| Formula | Space group | Theory | Lattice constant a [Å] | Lattice constant c [Å] | measured |
|---|---|---|---|---|---|
| chalcopyrite CdGeP2 | I-42d | HSE06 | 5.752 | 10.864 | a = 5.741, c = 10.775 Å |